Simulation summary

formula  space group  system  experiment  method  result
tetragonal SrCuSeF  P4/nmm  -  SrCuSeF (P4/nmm): optical gap 2.8 eV (at an unstated temperature, by optical transmission, on a film)  HSE  computed band gap 2.5 eV
Pt2Al  Pnma  +1% biaxial strain in the (100) plane  -  r²SCAN  density of states within about 0.4 eV of the Fermi level 0.352 states/eV per atom; energy relative to the unstrained cell 3.016 meV/atom; mean in-plane stress, positive in tension 3.337 GPa
okayamalite (Ca2B2SiO7)  -  -1% uniaxial deformation along [100]  -  GGA-PBEsol  mean electron effective mass 0.57 m_e
orthorhombic InAl2B2BiSb4  Imm2  -  -  r²SCAN  density of states within about 0.2 eV of the Fermi level 0.067 states/eV per atom
orthorhombic Zr3SnN  Cmcm  -  -  r²SCAN  elastic Debye temperature 393.1 K
tetragonal CsLiHgTe2  I-4m2  -  -  PET-MAD-S 1.6 (machine-learned potential)  lowest optical phonon at the zone centre (negative if imaginary) 41.05 cm⁻¹
tetragonal Sr2CuFeO3Se  P4/nmm  -  ordered moment 4.07 μB (for Fe, 1.5 K, neutron powder diffraction)  DFT-LDA  density of states within about 0.4 eV of the Fermi level 0.395 states/eV per atom; spin polarisation near the Fermi level -62.19 %; largest spin moment on one atom 3.175 μB
tetragonal VAu6Cu  P4/mmm  -  -  GGA-PBEsol  density of states within about 0.4 eV of the Fermi level 0.726 states/eV per atom; largest spin moment on one atom 2.280 μB
tetragonal LiFeP  P4/nmm  at p = 1.5 GPa  -  GGA-PBEsol  density of states within about 0.2 eV of the Fermi level 0.520 states/eV per atom
monoclinic Fe2CoMn3  P2/m  -1% (010) biaxial strain  -  GGA-PBEsol  density of states within about 0.4 eV of the Fermi level 1.268 states/eV per atom; largest spin moment on one atom 1.122 μB; energy relative to the unstrained cell 4.068 meV/atom; mean in-plane stress, positive in tension -6.542 GPa
rhombohedral Mn2S3  R-3c  -0.5% (0001) biaxial strain  -  GGA-PBEsol  strain normal to the (0001) plane 0.502 %
rhombohedral Pb3ZnS3Se  R3m  -  -  GGA-PBEsol  volume 24 Å³/atom
monoclinic MnF3  C2/c  ferromagnetic alignment  -  HSE  computed band gap 0.0 eV
HfZr3Ti3Mg  P3m1  -  -  PET-MAD-S 1.6 (machine-learned potential)  volume 21 Å³/atom
orthorhombic Ba2Ag2O2Se  Immm  -  -  r2SCAN+D3(BJ)  mean electron effective mass 0.25 m_e
tetragonal Rb2CaMgSb2  P-4m2  +0.5% uniaxial deformation along [001]  -  GW (G0W0 from PBEsol)  computed band gap 1.8 eV